PBE+D3(BJ) gives In₃Ga₃S₂Se₄ in Cm (-2.25% biaxial strain in the (001) plane) a longest distance from Se to its first shell of neighbours of 2.622 Å and a strain normal to the (001) plane of 1.020 %.

Experimentally, InN (P63mc) has a volume of 15.39 Å³/atom (diffraction). GGA-PBEsol gives wurtzite InN in P63mc a volume of 15.5 Å³/atom.

r2SCAN meta-GGA predicts that a 2D sheet of Ga₂SeTe₂ has a work function of 5.32 eV.

PBE0 gives Pb₄S₃Se in R-3m (-0.8% uniaxial strain along [0001]) a calculated band gap of 1.41 eV.

WC gives CuSeS in Pca2₁ (+2% biaxial strain in the (001) plane) a volume of 17.5 Å³/atom.

GGA-PBEsol predicts that MnFe₂Ni₉ in P4/mmm (+1.5% biaxial strain in the (110) plane) has a strain normal to the (110) plane of -0.907 %.

GGA-PBEsol gives MgS in F-43m a Poisson's ratio (Hill average) of 0.356, a longitudinal speed of sound in a polycrystal of 6.257 km/s, a transverse speed of sound in a polycrystal of 2.961 km/s and an elastic Debye temperature of 351.2 K.

PW91 predicts that MoMn in R-3m (remark: not the ground state; doubtful: it includes the strain energy of another functional's geometry) has a formation energy of 0.34 eV/atom.

GGA-PBEsol predicts that InGa₂AlP₄ in Amm2 (-2% biaxial strain in the (100) plane) (remark: without LO-TO splitting) has a highest zone-center phonon of 431 cm-1.

In the lab, Cr2O3 (R-3c) shows a volume of 9.62 Å³/atom (diffraction). GGA-PBEsol predicts that corundum-type Cr₂O₃ (remark: not the ground state) has a volume of 9.6 Å³/atom.

r2SCAN meta-GGA predicts that HfZrVSe₆ in P3m1 has a density of states within about 0.2 eV of the Fermi level of 0.314 states/eV per atom, a spin polarisation near the Fermi level of 1.44 % and a largest spin moment on one atom of 1.977 μB.

DFT-LDA gives a 2D sheet of TiSnS₂Se₂ a mean distance to the nearest neighbour of 2.479 Å, a height between the outermost atoms of 3.162 Å, a lattice constant a of 3.483 Å, a lattice constant b of 6.318 Å and a mean distance from the Ti site to its 6 nearest neighbours of 2.500 Å.

r2SCAN meta-GGA gives TiMn₄Al₈ in I4/mmm (+6.75% shear strain between [110] and [001]) a density of states within about 0.4 eV of the Fermi level of 0.617 states/eV per atom.

PET-OMAD-S (machine-learned potential) gives In2GaAlN4 in Aem2 an energy relative to the I-4 order of 7.948 meV/atom.

r2SCAN meta-GGA gives SnGeO₄ in Pnc2 (+3% biaxial strain in the (001) plane) (remark: doubtful) a hole mass (harmonic mean over directions) of 1.800 m_e and an energy relative to the unstrained cell of 22.37 meV/atom.

GGA-PBEsol predicts that Ta₄WZrC₆ in P3m1 (remark: doubtful: it includes the strain energy of another functional's geometry) has a formation energy of -0.58 eV/atom.

r2SCAN meta-GGA predicts that Mg₆Sb₃As in R-3m (at 1 GPa) has a volume of 26.9 Å³/atom.

GGA-PBE gives CaZrO₂I₂ in P4mm an electron effective mass of 0.78 m_e.

DFT-LDA predicts that HfGeO₄ in Cmmm has a formation energy of -2.90 eV/atom.

DFT-LDA predicts that MnPSe3 in C2/m (on the lattice of MnPTe3) has a magnetic moment of 0.00 μB/atom.

revTPSS predicts that BaAl₂HfO₆ in P4/mmm (at 20 GPa) has an electron effective mass of 0.48 m_e.

GGA-PBEsol gives AgCuZn₂ in P4/mmm (+3% uniaxial strain along [110]) a density of states within about 0.2 eV of the Fermi level of 0.244 states/eV per atom, a mean Fermi velocity of 12.38 10⁵ m/s, an energy relative to the unstrained cell of 4.158 meV/atom and a uniaxial stress, positive in tension of 3.415 GPa.

GGA-PBEsol gives SnSiS₄ in I-4 a volume of 24.6 Å³/atom.

PBE+D3(BJ) gives W₂S₃Se in Cm (at 4 GPa) a hole mass (harmonic mean over directions) of 0.564 m_e.